Simulation summary

DFT-r2SCAN run on TaGe (No. 216) (remark: without LO-TO splitting) finished: top optical phonon = 245 cm⁻¹
GFN1-xTB (tight binding) run on ordered Si0.5Ge0.5 (No. 40), uniaxial strain ε = +1% along [010] (remark: without LO-TO splitting) finished: top optical phonon = 426 cm⁻¹ [lab value: Si0.5Ge0.5 (diamond-type random alloy, Fd-3m): highest zone-centre phonon 490 cm⁻¹ (film, 300 K, Raman scattering)]
PET-OMat-S (machine-learned potential) run on wurtzite GaN (No. 186) (remark: without LO-TO splitting) finished: top optical phonon = 670 cm⁻¹ [lab value: highest zone-centre phonon 692 cm⁻¹ (300 K, inelastic x-ray scattering)]
DFT-PBE run on ordered Sc0.75In0.25N (No. 221), under biaxial strain of -2.4% in the (001) plane, other dimensions fixed (remark: without LO-TO splitting) finished: top optical phonon = 572 cm⁻¹
PET-OMat-S (machine-learned potential) run on Cr3GaB4 (Pmmm) (remark: without LO-TO splitting) finished: top optical phonon = 908 cm⁻¹
DFT (LDA) run on filled skutterudite CeRu4P12 (remark: without LO-TO splitting) finished: top optical phonon = 438 cm⁻¹
DFT-PBEsol run on beta-Ge3N4 (P63/m) (remark: without LO-TO splitting) finished: top optical phonon = 890 cm⁻¹ [lab value: Ge3N4 (Fd-3m): highest zone-centre phonon 856 cm⁻¹ (powder, Raman spectroscopy)]
PW91 run on L10 PdZn, ε = +2% along [100], all other strain components zero (remark: without LO-TO splitting) finished: top optical phonon = 180 cm⁻¹
PBE+D3(BJ) run on orthorhombic BaCl2 (remark: without LO-TO splitting) finished: top optical phonon = 203 cm⁻¹
DFT-r2SCAN run on La4Se3S (Pm-3m) (remark: without LO-TO splitting) finished: top optical phonon = 211 cm⁻¹
PET-MAD-S 1.6 (machine-learned potential) run on BeTiCTe (I212121) (remark: doubtful: it relaxed to a cell whose proportions differ from the given one's by over 8%; without LO-TO splitting) finished: top optical phonon = 800 cm⁻¹
PET-OMat-S (machine-learned potential) run on Fe2PtPd2Ni3 (Pmm2) (remark: without LO-TO splitting) finished: top optical phonon = 250 cm⁻¹
MACE-MPA-0 (machine-learned potential) run on SrCaHf2O6 (No. 123) (remark: without LO-TO splitting) finished: top optical phonon = 825 cm⁻¹
SevenNet-0 (machine-learned potential) run on CaCuTiO4 (I4mm) (remark: without LO-TO splitting) finished: top optical phonon = 747 cm⁻¹
SevenNet-l3i5 (machine-learned potential) run on KYIrO4 (I4mm) (remark: without LO-TO splitting) finished: top optical phonon = 635 cm⁻¹
CHGNet 0.3.0 (machine-learned potential) run on CuO (No. 131), uniaxial strain ε = +1.2% along [001] (remark: without LO-TO splitting) finished: top optical phonon = 414 cm⁻¹ [lab value: unstrained CuO (monoclinic (tenorite), C2/c): highest zone-centre phonon 625 cm⁻¹ (powder, 300 K, Raman spectroscopy)]
PET-OMat-S (machine-learned potential) run on CdHgSSe (P3m1), -0.75% uniaxial strain along [11-20] (remark: without LO-TO splitting) finished: top optical phonon = 232 cm⁻¹
DFT-PBE run on ordered Sr0.5Ba0.5F2 (No. 123) (remark: without LO-TO splitting) finished: top optical phonon = 325 cm⁻¹
SevenNet-l3i5 (machine-learned potential) run on AgCu3O2 (R-3m) (remark: doubtful: it relaxed to a cell whose proportions differ from the given one's by over 8%; without LO-TO splitting) finished: top optical phonon = 599 cm⁻¹
PET-OMat-S (machine-learned potential) run on MoAl (Cmmm), +3% uniaxial strain along [100] (remark: without LO-TO splitting) finished: top optical phonon = 351 cm⁻¹
PBE+D3(BJ) run on AlBP2 (No. 187) (remark: without LO-TO splitting) finished: top optical phonon = 728 cm⁻¹
DFT (LDA) run on zinc blende InP (No. 216) (remark: without LO-TO splitting) finished: top optical phonon = 304 cm⁻¹ [lab value: highest zone-centre phonon 306.9 cm⁻¹ (zinc blende (B3), confocal micro-Raman)]
DFT (LDA) run on BiSbSe2Te (No. 160) (remark: without LO-TO splitting) finished: top optical phonon = 181 cm⁻¹ [lab value: highest zone-centre phonon 186.6 cm⁻¹ (5 K, polarised Raman scattering)]
Stillinger-Weber (force field) run on wurtzite ZnS (P63mc), +2% biaxial strain in the (0001) plane, other dimensions held (remark: without LO-TO splitting) finished: top optical phonon = 457 cm⁻¹ [lab value: unstrained ZnS (F-43m): highest zone-centre phonon 277.5 cm⁻¹ (16 K, Raman scattering)]